DFT results

With HSE12s, we obtain for substitutional Si on the As site (SiAs) in Ta₄InC₂As (space group P6̄m2) (1 in 4) a D(E) averaged from about 0.4 eV below to about 0.4 eV above EF of 0.331 states/eV per atom.
With HISS, we obtain for GaAl3N3As (space group P3m1) a D(E) averaged from about 0.4 eV below to about 0.4 eV above EF of 0.058 states/eV per atom.
Calculations on a BaZn₃Ga(100) slab (space group I4mm) (6.7 Å film) with r²SCAN+D3(BJ)-ATM+SOC yield an E_vac − EF of 3.19 eV.
Calculations on AgInSe₂ (space group Pna2₁) with hybrid DFT (HSE06) yield a volume per atom of 28.3 Å^3/atom. Experiment gives AgInSe2 (I-42d) a volume of 27.00 Å³/atom (diffraction).
With DFT (r2SCAN), we obtain for a neutral Ta vacancy (VTa) (next to 12 Fe, 3 Ga and 1 Nb) in Ta₂NbFe₈Ga (space group P3m1) (36-atom cell, from the pure elements) (remark: doubtful: it includes the strain energy of another functional's geometry) an E_form of 3.16 eV.
With DFT (PBEsol), we obtain for a neutral C interstitial (Cᵢ) in Zr₂NbPt₉ (space group P4/mmm) (24-atom cell, from the pure elements) an E_form of 2.43 eV.
With DFT (r2SCAN), we obtain for CoCuAl₂ (space group Fm3̄m) an E_f of -0.33 eV per atom.
With hybrid DFT (HSE06), we obtain for a CoGaGe(110) slab (space group F4̄3m) (5.9 Å film) (remark: doubtful) a D(E) averaged from about 0.2 eV below to about 0.2 eV above EF of 0.417 states/eV per atom.
Calculations on an YRh₂B₂C(100) slab (space group I4/mmm) (7.5 Å film) with r²SCAN+SOC (remark: doubtful: it includes the strain energy of another functional's geometry) yield a γ_surf of 2.01 J m-2.
Calculations on Ti₃Te (space group Pm3̄n) with hybrid DFT (HSE06) yield a D(E) averaged from about 0.4 eV below to about 0.4 eV above EF of 1.054 states/eV per atom.
Calculations on Rb₂PdH₆ (space group Fm3̄m) with DFT (PBEsol) yield a calculated max. energy gap near EF of 3.421 eV and a calculated gap between the highest occupied and lowest unoccupied levels of 3.421 eV.
With DFT (LDA), we obtain for a sheet of CBiO3 (space group R-3m) (1 layer) a valence band maximum below the vacuum level of 5.86 eV.
Calculations on a (112̄0)-oriented film of RbBS₂ (about 8 Å thick, with K for the outermost Rb) with sX-LDA yield a calculated lowest direct bandgap of 3.482 eV.
Calculations on a La₃P₂S(112̄0) slab (space group P3̄m1) (8.4 Å film) with hybrid DFT (HSE06) (remark: doubtful: it includes the strain energy of another functional's geometry) yield a γ_surf of 1.23 J m-2.
With MACE-MPA-0 (machine-learned potential), we obtain for Cu₅NiAl₆ (space group P2/m) (remark: doubtful: it relaxed to a cell whose proportions differ from the given one's by over 8%) a compression modulus of 127 GPa.
Calculations on a neutral Mo vacancy (VMo) in Ta₃Mo (space group Fm3̄m) (32-atom cell, Ta-rich) with DFT (PBEsol) yield an E_form of 3.51 eV.
With HISS, we obtain for Ta₂Nb₂As₇P (space group P1) a calculated electronic band gap of 0.00 eV.
Calculations on substitutional Mg on the In site (MgIn) (site 1 of 2) in Pt₁₂PdIn₃ (space group P4/mmm) (1 in 6) with DFT (r2SCAN) yield a D(E) averaged from about 0.4 eV below to about 0.4 eV above EF of 0.805 states/eV per atom.
Calculations on a neutral As vacancy (VAs) (next to 4 Al) in Ga₂Al₄As₃Sb₃ (space group P3m1) (48-atom cell, from the pure elements) with vdW-DF3-opt1 yield an E_form of 3.45 eV.
With DFT (r2SCAN), we obtain for a PtAg₃(010) slab (space group C2/m) (4.2 Å film) a D(E) averaged from about 0.2 eV below to about 0.2 eV above EF of 0.443 states/eV per atom.
With r²SCAN+rVV10, we obtain for Fe substituting for In (next to 2 N) in In5NAs4 (space group Imm2) (1 in 15) a D(E) averaged from about 0.4 eV below to about 0.4 eV above EF of 0.094 states/eV per atom, a spin polarisation near the Fermi level of -39.70 %, a net spin magnetic moment per cell of 4.942 μB and a maximum local spin moment of 3.623 μB.
With r²SCAN+SOC, we obtain for Mo substituting for Nb in Nb2C (space group Pbcn) (1 in 16) a D(E) averaged from about 0.4 eV below to about 0.4 eV above EF of 0.422 states/eV per atom.
With DFT (PBEsol), we obtain for Mg substituting for In (site 3 of 3) in Ba2Ag3In4Ga (space group C222) (1 in 12) a substitution energy of 0.43 eV.
With DFT (r2SCAN), we obtain for a neutral Te vacancy (VTe) (site 1 of 2) in Y₈CGe₃Te₄ (space group R3̄m) (32-atom cell, from the pure elements) (remark: doubtful) an E_form of 2.98 eV.
Calculations on a MoNi₂Si₂(100) slab (space group P4/mbm) (6.7 Å film) with DFT (LDA) yield an E_vac − EF of 5.36 eV.
Calculations on a CuInO₃(112̄0) slab (space group R3m) (5.1 Å film) with MACE-MPA-0 (machine-learned potential) yield a γ_surf of 0.83 J m-2.
With DFT (r2SCAN), we obtain for substitutional P on the S site (PS) in CoAsS (space group P2₁3) (12.5% P) an a-axis lattice constant of 5.558 Å, a ⟨dNN⟩ (dopant site, 4-fold coordination) of 2.275 Å and a volumetric strain based on volume per atom of 0.043 %.
Calculations on a neutral S vacancy (VS) (site 2 of 3) in NbWS₃Te (space group Pm) (36-atom cell) with r²SCAN-L yield a D(E) averaged from about 0.4 eV below to about 0.4 eV above EF of 0.412 states/eV per atom.
Calculations on a neutral Si vacancy (VSi) (site 2 of 2) in Si₂GeN₄ (space group P2₁/m) (28-atom cell, from the pure elements) with DFT (PBEsol) (remark: doubtful: the cell isn't fully relaxed) yield an E_form of 11.87 eV.
With DFT (r2SCAN), we obtain for FeMnCo₂Ni₈ (space group P3̄1m) a stiffness matrix element C13 of 113.8 GPa, a stiffness matrix element C33 of 385.0 GPa, a stiffness matrix element C44 of 68.73 GPa, a maximum local spin moment of 3.452 μB, an isotropic Poisson ratio (VRH) of 0.329 and a polycrystalline longitudinal sound velocity of 5.864 km/s.
With DFT (PBEsol), we obtain for MnCu₄ZnAl₂ (space group P4/mmm) a D(E) averaged from about 0.4 eV below to about 0.4 eV above EF of 0.381 states/eV per atom, a spin polarisation near the Fermi level of -17.29 % and a maximum local spin moment of 3.116 μB.
With optB88-vdW, we obtain for substitutional Ru on the Y site (RuY) in YB₆ (space group Pm3̄m) (1 in 8) (remark: doubtful: it includes the strain energy of another functional's geometry) a substitution energy of 4.94 eV.